First-principles data

HSE06+D3 gives β-indium monoselenide (+1% uniaxial strain along [11-20]) a computed energy band gap of 1.20 eV. Experiment gives InSe (P63/mmc) a band gap of 1.34 eV (as the energy of the lowest free exciton, at 17 K, by optical absorption, on a single crystal).